DFT results

With r2SCAN, we obtain for InGaAlAs₃ [Cm] (remark: without LO-TO splitting) a highest optical phonon frequency at Γ of 353 cm^-1. With CHGNet 0.3.0 (machine-learned potential), we obtain for LiGaSeS [I2₁2₁2₁] (-0.75% biaxial strain in the (001) plane) (remark: without LO-TO splitting) a highest optical phonon frequency at Γ of 307 cm^-1. Calculations on InGa3P3Sb [P3m1] with r2SCAN (remark: without LO-TO splitting) yield a highest optical phonon frequency at Γ of 365 cm^-1. Calculations on In5As4Sb [Imm2] with GFN1-xTB (tight binding) (remark: without LO-TO splitting) yield a highest optical phonon frequency at Γ of 231 cm^-1. With HSE06, we obtain for In₂PdNi [P4/mmm] (+4.5% shear strain between [001] and [100]) (remark: without LO-TO splitting) a highest optical phonon frequency at Γ of 197 cm^-1. Calculations on Mg₆PdIn₂ [P-62m] with PBEsol (remark: without LO-TO splitting) yield a highest optical phonon frequency at Γ of 250 cm^-1. With MACE-MPA-0 (machine-learned potential), we obtain for Mg3BN3 [P4/mmm] (remark: without LO-TO splitting) a highest optical phonon frequency at Γ of 1762 cm^-1. With HSE06, we obtain for YIrSi₃ [I4mm] (remark: without LO-TO splitting) a highest optical phonon frequency at Γ of 434 cm^-1. Calculations on Ga₃AlN₂P₂ [Cm] with PET-OMat-S+D3(BJ) (machine-learned potential) (remark: without LO-TO splitting) yield a highest optical phonon frequency at Γ of 564 cm^-1. Calculations on Nb₂MoZn [P4/mmm] (-0.75% uniaxial strain along [110]) with PET-OMat-S (machine-learned potential) (remark: without LO-TO splitting) yield a highest optical phonon frequency at Γ of 239 cm^-1. Calculations on Sn₃GeO₈ [P-4m2] (+2% biaxial strain in the (110) plane) with r2SCAN (remark: without LO-TO splitting) yield a highest optical phonon frequency at Γ of 783 cm^-1. With r2SCAN, we obtain for VCoSi [F-43m] (+2.4% biaxial strain in the (001) plane) (remark: without LO-TO splitting) a highest optical phonon frequency at Γ of 376 cm^-1. With PET-OMat-S (machine-learned potential), we obtain for Ga₄NPSbAs [I-4] (remark: without LO-TO splitting) a highest optical phonon frequency at Γ of 499 cm^-1. Calculations on Mg2CdSc6Hg3 [Cmmm] with r2SCAN (remark: without LO-TO splitting) yield a highest optical phonon frequency at Γ of 282 cm^-1. Calculations on V₂MoCr [Fm-3m] (-0.75% uniaxial strain along [110]) with r2SCAN (remark: without LO-TO splitting) yield a highest optical phonon frequency at Γ of 307 cm^-1. With SevenNet-l3i5+D3(BJ) (machine-learned potential), we obtain for Li₂HfCl₆ [R-3] (remark: without LO-TO splitting) a highest optical phonon frequency at Γ of 322 cm^-1. With PBEsol, we obtain for ZnAl2O4 spinel [Fd-3m] (-2.25% uniaxial strain along [110], other dimensions held) (remark: without LO-TO splitting) a highest optical phonon frequency at Γ of 773 cm^-1. Experimentally, unstrained ZnAl2O4 (Fd-3m) has a highest zone-centre phonon of 758 cm⁻¹ (single crystal, Raman). With SG4, we obtain for rocksalt PbTe [Fm-3m] (+3.6% uniaxial strain along [111], other dimensions held) (remark: without LO-TO splitting) a highest optical phonon frequency at Γ of 42 cm^-1. Experiment gives unstrained PbTe (Fm-3m) a highest zone-centre phonon of 31.69 cm⁻¹ (300 K, zone-centre TO phonon). Calculations on LaLu₃N₂Se₂F₂ [Cm] (+1% biaxial strain in the (010) plane) with r2SCAN (remark: without LO-TO splitting) yield a highest optical phonon frequency at Γ of 594 cm^-1. With r2SCAN, we obtain for In₅P₂As₃ [C2] (remark: without LO-TO splitting) a highest optical phonon frequency at Γ of 319 cm^-1. With PBEsol, we obtain for Ta2Mo5 [I4/mmm] (remark: without LO-TO splitting) a highest optical phonon frequency at Γ of 266 cm^-1. With PBEsol, we obtain for Mo3Ir [Pm-3n] (at 5 GPa) (remark: without LO-TO splitting) a highest optical phonon frequency at Γ of 298 cm^-1. Calculations on rocksalt ScP with r2SCAN (remark: without LO-TO splitting) yield a highest optical phonon frequency at Γ of 301 cm^-1. With SevenNet-0+D3(BJ) (machine-learned potential), we obtain for LiSr₂BiO [P4/mmm] (remark: without LO-TO splitting) a highest optical phonon frequency at Γ of 286 cm^-1. Calculations on RaCd₂Sb₂ [P-3m1] with r2SCAN (remark: without LO-TO splitting) yield a highest optical phonon frequency at Γ of 131 cm^-1. With CHGNet 0.3.0 (machine-learned potential), we obtain for TiAu₅ [Cmmm] (at 5 GPa) (remark: without LO-TO splitting) a highest optical phonon frequency at Γ of 173 cm^-1. With r2SCAN, we obtain for MgPb₃SnS₅ [R3m] (-1.2% uniaxial strain along [0001]) (remark: without LO-TO splitting) a highest optical phonon frequency at Γ of 282 cm^-1. With rVV10, we obtain for Mo₂WSe₆ [Cm] (remark: without LO-TO splitting) a highest optical phonon frequency at Γ of 321 cm^-1. With PBEsol, we obtain for RbCrF₆ [R-3] (-1.2% biaxial strain in the (0001) plane) (remark: without LO-TO splitting) a highest optical phonon frequency at Γ of 653 cm^-1. With PBEsol, we obtain for Cd2Zn2S3Te [R3m] (-1% biaxial strain in the (0001) plane) (remark: without LO-TO splitting) a highest optical phonon frequency at Γ of 328 cm^-1. With PBEsol, we obtain for NiLi3 [P4/mmm] (remark: without LO-TO splitting) a highest optical phonon frequency at Γ of 379 cm^-1. With PBEsol, we obtain for KNaCa₂Br₆ [R3] (remark: without LO-TO splitting) a highest optical phonon frequency at Γ of 203 cm^-1.